AM05 run on ordered Zr0.75Ti0.25O2 (P-43m), ε_biax = +1.6% in the (001) plane, all other strains zero finished: calculated band gap = 3.32 eV
DFT (PBEsol) run on cubic BaMoO3, uniaxial strain ∥ [111]: -3% finished: calculated band gap = 0.00 eV
WC run on ordered Ga0.5Al0.5P0.25Sb0.25As0.5 (Fmm2) finished: calculated band gap = 0.74 eV
CAM-B3LYP run on ordered Mg0.5Cd0.5Se (P-4m2) finished: calculated band gap = 5.00 eV
DFT-LDA run on NaAuCdS2 (P3m1) finished: calculated band gap = 0.00 eV
ωB97X run on CuAlCOCl4 (P-1), uniaxial strain ∥ [100]: +0.5% (remark: doubtful: the cell may not be fully relaxed) finished: calculated band gap = 10.82 eV
rVV10 run on Ga2Te5 (C2/m) finished: calculated band gap = 0.33 eV [experiment: Ga2Te5 (I4/m): smallest direct gap 1.36 eV (film, optical absorption corrected for scattering)]
sX-LDA run on Na2AlF5 (P4/mmm) finished: calculated band gap = 8.60 eV
HSE06 hybrid DFT run on ordered Zn0.5Cd0.5Al0.5Ga1.5O4 (P-1) finished: calculated band gap = 3.01 eV
DFT-LDA run on TaSi4C4Sn (P3m1) finished: calculated band gap = 0.00 eV
PBEsol+DMFT run on Fe2Ga2S5 (P-3m1), ε = +2.4% along [11-20], all other strain components zero (remark: not the ground state) finished: calculated band gap = 0.22 eV
HSE03 run on TiMo (Fd-3m) finished: calculated band gap = 0.00 eV
r²SCAN-L run on LaHfNi (P4/nmm) finished: calculated band gap = 0.00 eV
DFT-LDA run on Rb2CdCl2Br2 (I4/mmm) finished: calculated band gap = 2.81 eV
HSE06 hybrid DFT run on In4Ga3N7 (R3m) finished: calculated band gap = 1.04 eV
HSE06 hybrid DFT run on K2HfTeO6 (Fm-3m), -1.2% uniaxial strain along [001] finished: calculated band gap = 4.42 eV